Computed values

With r2SCAN+D3(BJ), we obtain for Zr3TeS5 in P31m a lattice parameter along the a axis of 6.444 Å, a unit cell dimension c of 6.175 Å, a ρ_calc of 4.199 g cm⁻³ and an average nearest-neighbour interatomic distance of 2.593 Å. Calculations on Ga2Se2Te in I4_1md, No. 109 (-1.5% biaxial strain in the (001) plane) with DFT (r2SCAN) yield a volume of 28.5 Å^3/atom. In experiments on unstrained Ga2Se2Te (I41md), the volume is 28.26 Å³/atom (diffraction).